When N1 Si1 Y3 (Cmcm) (-0.5% equibiaxial strain in (001)) is calculated with r2SCAN, the calculated band gap is 0.0 eV. We ran HISS+SOC on Ag1 Cu1 Ir4 (Amm2) (uniaxial [010] strain of -1.2%) and found that its calculated band gap is 0.0 eV. When Co1 Fe1 Se3 (Cmc21) is calculated with LDA, the calculated band gap is 0.0 eV. We ran HSE06 on S1 Se1 Zn2 (P-4m2) and found that its calculated band gap is 2.7 eV. When Ag5 Ni1 Sn2 (R3m) (in the Cu5NiSn2 lattice) is calculated with HSE06, the calculated band gap is 0.0 eV. We ran HSE03+SOC on MgPd4O8 (R-3m) (+3.6% shear strain between [11-20] and [1-100]) (remark: doubtful) and found that its calculated band gap is 0.6 eV. We ran HISS on B4 Ga2 N5 Sb1 (P3m1) and found that its calculated band gap is 0.0 eV. We ran HISS+SOC on Cd1 Hg3 Te4 (I-42m) (+2% equibiaxial strain in (100)) and found that its calculated band gap is 0.2 eV. When SiP (R-3m) is calculated with HSE06+D3(BJ), the calculated band gap is 1.1 eV. In the lab, SiP (Cmc21) shows a band gap of 1.71 eV. When In1 Mn1 Rh2 (P4/mmm) (+2% equibiaxial strain in (001)) is calculated with HSE06, the calculated band gap is 0.0 eV. When Ba3 Mn1 O4 (R-3c) is calculated with r2SCAN, the calculated band gap is 0.0 eV. We ran r2SCAN on Ru4 Ta2 W3 (P-3m1) and found that its calculated band gap is 0.0 eV. We ran HSE06 on Cd1 I3 Na1 (R-3) (-1% equibiaxial strain in (0001)) and found that its calculated band gap is 3.3 eV. When Ir3AgCu2Al2 (Pmmm) is calculated with HSE06, the calculated band gap is 0.0 eV. When Cu4 Ga1 Y5 (P4/mmm) (at a pressure of 1 GPa) is calculated with r2SCAN, the calculated band gap is 0.0 eV. We ran TASK on wurtzite ZnS (P63mc) (+1.2% shear strain between [1-100] and [11-20]) and found that its calculated band gap is 3.8 eV. In experiments on unstrained ZnS (2H, P63mc), the band gap is 3.91 eV (2 K, gap at Gamma).